DFT results

When Ni2Mo3O8 (P6_3mc, no. 186) is calculated with r²SCAN+U+rVV10, the volume per atom is 10.8 Å^3/atom.

When CoNiPd4Si3 (Amm2) is calculated with DFT-r2SCAN, the volume per atom is 13.3 Å^3/atom.

We ran DFT-r2SCAN on EuPtTiTe5 (Cmmm) and found that its volume per atom is 34.1 Å^3/atom.

When Cr2W2O9 (Pmmn, no. 59) is calculated with DFT-r2SCAN, the volume per atom is 13.6 Å^3/atom.

When La2MgSnTe6 (P2_1/m, no. 11) is calculated with r²SCAN+rVV10, the volume per atom is 31.1 Å^3/atom.

We ran r²SCAN+U on BaFeTaO5 (R-3m, no. 166) and found that its volume per atom is 12.6 Å^3/atom.

When BaZnAs2O5 (P-1) is calculated with DFT-r2SCAN, the volume per atom is 16.7 Å^3/atom.

We ran DFT-r2SCAN on BaBiSbSe2 (P2_1/m, no. 11) and found that its volume per atom is 35.4 Å^3/atom.

We ran r²SCAN+U+rVV10 on NiNbF8 (P2_1, no. 4) and found that its volume per atom is 12.7 Å^3/atom.

When In3Nb3W3N8 (P3, no. 143) (without spin polarization) is calculated with DFT-r2SCAN, the volume per atom is 13.3 Å^3/atom.

When Y3ScP4 (C2/m) is calculated with DFT-r2SCAN, the volume per atom is 21.9 Å^3/atom.

We ran DFT-r2SCAN on Gd3Ni2Pb (Pmmn, no. 59) and found that its volume per atom is 23.9 Å^3/atom.

We ran DFT-r2SCAN on LaMgNiN3 (P4/nmm, no. 129) and found that its volume per atom is 13.4 Å^3/atom.

When MnFe3B3 (Pnma) is calculated with DFT-r2SCAN, the volume per atom is 8.7 Å^3/atom.

We ran DFT-r2SCAN on Y2Mn3Ni (R-3m, no. 166) (without spin polarization) and found that its volume per atom is 15.3 Å^3/atom.

We ran r²SCAN+rVV10 on MnIrGe (P6_3/mmc, no. 194) and found that its volume per atom is 14.4 Å^3/atom.

When SrZnO (Pbcm, no. 57) is calculated with DFT-r2SCAN, the volume per atom is 16.5 Å^3/atom.

When AgBi2TaS6 (Pmc2_1, no. 26) is calculated with r²SCAN+rVV10, the volume per atom is 23.1 Å^3/atom.

We ran DFT-r2SCAN on Li3Nb6O11 (P-3m1, no. 164) and found that its volume per atom is 11.6 Å^3/atom.

We ran r²SCAN+rVV10 on MgIn2SnO6 (Pna2_1, no. 33) and found that its volume per atom is 12.4 Å^3/atom.

When Sc2Ti3IrO12 (P312) is calculated with r²SCAN+U, the volume per atom is 11.2 Å^3/atom.

When tetragonal BaCoS2 (P4/nmm) is calculated with DFT-r2SCAN, the volume per atom is 23.0 Å^3/atom. Measurements on it find a volume of 23.32 Å³/atom (diffraction).

We ran r²SCAN+rVV10 on TeSO (P-1, no. 2) and found that its volume per atom is 22.5 Å^3/atom.

We ran r²SCAN+rVV10 on TcCCl7 (Amm2, no. 38) and found that its volume per atom is 28.5 Å^3/atom.